DFT results

We ran TASK on tetragonal LiAgGa₂S₄ in I4̄2m (+2.4% (001) biaxial strain) and found that its calculated lowest direct bandgap is 2.461 eV.
When rhombohedral TeSe₂ in R3̄m (+1% [11̄00] uniaxial strain) is calculated with r2SCAN+D3(BJ), the calculated lowest direct bandgap is 0.206 eV.
When anatase TiO₂ in I4₁/amd (+1.6% [001] uniaxial strain) is calculated with HSE06, the calculated lowest direct bandgap is 4.054 eV, the E_strained − E_unstrained is 1.022 meV atom⁻¹ and the uniaxial stress (+ tensile, − compressive) is 2.048 GPa. In experiments on unstrained TiO2 (anatase, I41/amd), the smallest direct gap is 3.98 eV (experiment quoted from earlier work).
When trigonal ZrSi₂O₆ in P3̄1m (in the unit cell of ZrGe₂O₆) is calculated with revPBE0, the calculated lowest direct bandgap is 5.856 eV.
When tetragonal ordered Sn₀.₂Si₀.₈ in I4̄m2 (in the unit cell of GeSi₄) is calculated with TASK, the calculated lowest direct bandgap is 0.293 eV.
We ran MN15 on tetragonal ordered Ba₀.₈Sr₀.₂O in I4/m and found that its calculated lowest direct bandgap is 4.964 eV.
When Sr6Ca2N4Se in R3m (+0.8% biaxial strain in the (0001) plane) is calculated with r2SCANh, the calculated lowest direct bandgap is 0.928 eV.
When tetragonal ZnAlBO₄ in I4̄ (pressurized to 12 GPa) is calculated with LDA, the calculated lowest direct bandgap is 4.749 eV.
When tetragonal Cd₃SnSe₄ in I4̄2m is calculated with DD-RSH-CAM, the calculated lowest direct bandgap is 2.360 eV.
We ran HISS on wurtzite BP in P63mc (-3.6% uniaxial strain along [0001], other dimensions held) and found that its calculated lowest direct bandgap is 3.838 eV. Measurements on BP (F-43m) find a smallest direct gap of 4.25 eV (film, photo- and electroreflectance).
We ran MN15 on trigonal Ca₃Cu₂Zn₂P₄ in P3̄m1 (-1.5% [0001] uniaxial strain) and found that its calculated lowest direct bandgap is 2.726 eV, its E_strained − E_unstrained is 1.868 meV atom⁻¹ and its uniaxial stress (+ tensile, − compressive) is -1.727 GPa.
When monoclinic MgZrF₆ in C2/m is calculated with r2SCAN, the calculated lowest direct bandgap is 7.595 eV.